Calculated properties

Within HSE06 hybrid DFT, Ti2Nb6C4AsP3 [Cm] is found to have a density of electronic states g(E) within roughly 0.4 eV on either side of the Fermi level of 0.241 states/eV per atom.
C20H10N4O2 [P-1] (P = 1 GPa) was studied in rVV10, where its conduction-band effective mass equals 1.67 m₀.
Al3Se2 [R-3m] was studied in HSE06 hybrid DFT, where its calculated electronic band gap equals 0.00 eV.
sodium bismuth titanate [C2/c] was studied in WC, where its calculated electronic band gap equals 3.32 eV. Experiment gives Na0.5Bi0.5TiO3 (alloy, R3c) an optical gap of 3.03 eV (ceramic, direct-gap Tauc extrapolation, UV-visible Tauc plot).
Within DFT (PBEsol), layered perovskite strontium orthotitanate (biaxial ε∥ = +1%, (001) plane) is found to have an a-axis length of 3.915 Å, a unit-cell parameter c of 12.44 Å, a mass density of 5.002 g/cc, a ⟨dNN⟩ of 2.102 Å, a d_min(Ti–first shell) of 1.957 Å and a maximum first-shell bond length around titanium of 1.972 Å. Experimentally, unstrained Sr2TiO4 (I4/mmm) has a density of 4.7 g/cm³. Experimentally, unstrained Sr2TiO4 (K2NiF4 type, I4/mmm) has a = 3.88, c = 12.6 Å (X-ray diffraction).
Au2CuSb [P4/mmm] was studied in DFT (PBEsol), where its volume equals 17.7 Å^3/atom.
Si2GeO6 [C2] was studied in DFT (PBEsol), where its min. optical phonon freq. at Γ (imag. as negative) equals 119.9 cm^-1, its direction-averaged optical dielectric constant equals 2.676 and its long-wavelength refractive index n∞ averaged over polarisation directions equals 1.636.
Within r2SCAN meta-GGA, HgMg4SSe4 [R3m] is found to have a volume of 26.1 Å^3/atom.
Within DFT (PBEsol), Mn5Ge2 [C2/c] (remark: doubtful) is found to have a net spin moment of 0.16 μB per atom. When Mn5Ge2 (κ, low-temperature phase) is measured, the saturation moment per atom is 0.14 μB (100 K, N-type ferrimagnet, compensation point 395 K).
NaCu2InTiSe4 [P-42m] was studied in TPSS, where its calculated lowest direct bandgap equals 1.400 eV.
Within HSE06 hybrid DFT, Ta2TiMoSi4 [Pmm2] (-0.5% uniaxial strain along [010]) is found to have a volume of 15.2 Å^3/atom.
Within PBEsol+U+SOC, Nd2ScNO3 [I4mm] is found to have a largest atomic spin magnetic moment of 2.810 μ_B and a maximum absolute site-resolved orbital moment m_orb of 3.283 μ_B.
Within MS2, 1T-titanium diselenide (under uniaxial strain of +1.5% in the [1-100] direction) is found to have a calculated electronic band gap of 0.00 eV. Experiment gives unstrained TiSe2 (1T, normal (undistorted) phase, P-3m1) a band gap of 0.08 eV (single crystal, ARPES).
Within vdW-DF3-opt2, Y2Re2CSi2 [C2/m] is found to have a density of electronic states g(E) within roughly 0.2 eV on either side of the Fermi level of 0.551 states/eV per atom.
Sr3Hf2S7 [I4/mmm] (in the unit cell of Ba3Hf2S7) was studied in HSE06 hybrid DFT, where its ⟨dNN⟩ equals 2.671 Å and its average distance from the Sr site to its first coordination shell equals 3.424 Å.
Within WC, Au2CuAs [P4/mmm] is found to have a density of electronic states g(E) within roughly 0.2 eV on either side of the Fermi level of 0.298 states/eV per atom.
Within DFT (PBEsol), CdZnS2 [P3m1] (biaxial ε∥ = +2%, (0001) plane) is found to have a conduction-band effective mass of 0.14 m₀.
Within r2SCAN meta-GGA, wurtzite indium nitride (shear strain of +4.5% between the [11-20] and [1-100] directions) is found to have a ⟨dNN⟩ of 2.158 Å, a d_min(N–first shell) of 2.158 Å and a maximum first-shell bond length around nitrogen of 2.171 Å.
Within HSE06 hybrid DFT, Hf3TiRh4Si4 [Pm] is found to have a density of electronic states g(E) within roughly 0.4 eV on either side of the Fermi level of 0.458 states/eV per atom.
V5AlC2 [Immm] was studied in r2SCAN meta-GGA, where its E_form equals -0.47 eV atom⁻¹.
Within DFT (PBEsol), KLaI4 [P4/mmm] is found to have an E_form of -1.65 eV atom⁻¹.
NaPbLaBr6 [P3] was studied in vdW-DF2 (remark: doubtful: it includes the strain energy of another functional's geometry), where its E_form equals -1.85 eV atom⁻¹.
Within rev-vdW-DF2, HfZr2S3Se3 [Cm] (+1.6% biaxial strain in the (001) plane) is found to have a hole effective mass (harmonic mean over directions) of 0.638 m₀, a strain-induced change in total energy of 5.145 meV/atom and a mean in-plane stress σ∥ (positive = tensile) of 2.197 GPa.
Within r²SCAN+D3(BJ), C3H9BrSn [P21/m] is found to have an average distance from the Br site to its first coordination shell of 2.587 Å.
Within r2SCAN meta-GGA, Ag3VSSe3 [R3m] is found to have a hole effective mass (harmonic mean over directions) of 0.668 m₀, a G_Hill of 8.42 GPa, a polycrystalline Young's modulus (Hill) of 22.47 GPa, a single-crystal elastic constant C11 of 31.67 GPa and a single-crystal elastic constant C12 of 14.77 GPa.
dibarium ferrite [P4/mmm] (parallel spin configuration) was studied in HSE06 hybrid DFT, where its calculated electronic band gap equals 0.00 eV.
Within HSE06 hybrid DFT, Ag2CdSiSe3Te [Cm] is found to have an a-axis length of 8.502 Å, a unit-cell edge length b of 8.345 Å, a unit-cell parameter c of 7.425 Å, a mass density of 5.489 g/cc, a ⟨dNN⟩ of 2.460 Å and a lattice angle β of the conventional cell of 124.1 degrees.
NaSrRhF6 [P312] was studied in AM05 (remark: doubtful), where its conduction-band effective mass equals 4.53 m₀.
LaAlH6 [R-3m] was studied in PET-OMat-S (machine-learned potential), where its volume equals 9.4 Å^3/atom.
Within DFT (PBEsol), Ni9ZnSn2 [P4/mmm] is found to have a mass density of 9.633 g/cc, a ⟨dNN⟩ of 2.527 Å, an a-axis length of 3.652 Å, a unit-cell parameter c of 10.74 Å and a mean Sn-site bond distance (CN = 12) of 2.595 Å.
Within r2SCAN meta-GGA, Zr6IrCo [I4/mmm] is found to have a net spin moment of 0.17 μB per atom.
Within HISS, V2Mn4GeSi [P4/mmm] (P4/mmm-ordered, unlike-pair fraction 33%) is found to have a density of electronic states g(E) within roughly 0.4 eV on either side of the Fermi level of 0.525 states/eV per atom.